First-principles data

crystal & space group & method & remark & atomic volume [Å^3/atom] & experiment \\
\hline
Ni2NbAl & Fm-3m & MS2 & - & 13.1 & - \\
CaF2 & Fm-3m & vdW-DF3-opt2 & - & 13.4 & volume = 13.58 Å³/atom (diffraction) \\
half-Heusler MnPtSn & - & DFT (r2SCAN) & - & 20.0 & volume = 20.47 Å³/atom (diffraction) \\
KGaSnSe$_{4}$ & I222 & PBE+D3 & - & 30.1 & - \\
rock-salt LaP & Fm-3m & hybrid DFT (HSE06) & - & 27.7 & volume = 27.18 Å³/atom (diffraction) \\
Ba$_{3}$Dy$_{2}$P$_{4}$S$_{16}$ & Pbcn & AM05 & - & 24.9 & volume = 24.72 Å³/atom (293 K, diffraction) \\
CsTbCdSe$_{3}$ & Cmcm & r²SCAN+D4 & - & 31.6 & volume = 31.23 Å³/atom (153 K, diffraction) \\
LaIr2 & Fd-3m & DFT (PBE) & - & 19.3 & volume = 18.92 Å³/atom (diffraction) \\
Bi$_{2}$Mo$_{2}$O$_{9}$ & P2$_{1}$/c & HSE06+D3 & D3 may have made this false & 14.4 & volume = 14.81 Å³/atom (diffraction) \\
chalcopyrite AgInSe2 & I-42d & DFT (r2SCAN) & - & 28.1 & volume = 27.27 Å³/atom (diffraction) \\
t-zirconium dioxide & - & revPBE+D3 & - & 11.3 & volume = 11.13 Å³/atom (diffraction) \\
PrPt2 & Fd-3m & r²SCAN-L & - & 20.1 & volume = 19.09 Å³/atom (diffraction) \\